Simulation summary

| crystal | space group | system | functional | result | lab value |
|---|---|---|---|---|---|
| tetragonal AgSnBi | P4/nmm | - | SevenNet-0 (machine-learned potential) | ΔE relative to the F4̄3m configuration -6.043 meV per atom | - |
| monoclinic GaVO₄ | C2/m | - | DFT (PBEsol) | mean atomic volume 11.3 Å³/atom | - |
| monoclinic Ag₄PbGeSe₂Te₄ | Cm | - | PET-MAD-S 1.6 (machine-learned potential) | E_form -0.14 eV per atom | - |
| trigonal Ga₆N₂P₃As | P3m1 | - | DFT (PBEsol) | elastic tensor component C33 212.4 GPa; elastic tensor component C44 44.25 GPa; VRH Poisson's ratio 0.280; empirical Vickers hardness estimate 7.394 GPa; longitudinal wave speed cL in a polycrystal 5.737 km s⁻¹; aggregate shear-wave velocity VS 3.172 km s⁻¹ | - |
| hexagonal MoIr₃ | P6₃/mmc | +3% strain applied along the [11̄00] axis | r2SCAN meta-GGA | mean transverse strain ε_trans -0.687 % | - |
| orthorhombic IF₅ | Cmc2₁ | pressurized to 4 GPa | evGW0@PBEsol | computed energy gap 8.18 eV | - |
| anatase-type SnO₂ | I4₁/amd | - | PET-OMAD-S+D3(BJ) (machine-learned potential) | mean atomic volume 13.5 Å³/atom | SnO2 (P42/mnm): volume = 11.91 Å³/atom (diffraction) |
| tetragonal VHg₅Ag₂ | I4/mmm | - | PET-OMat-S (machine-learned potential) | elastic tensor component C44 12.92 GPa; VRH Poisson's ratio 0.421; longitudinal wave speed cL in a polycrystal 2.349 km s⁻¹; aggregate shear-wave velocity VS 0.869 km s⁻¹; Debye characteristic temperature from elastic data 106.9 K | - |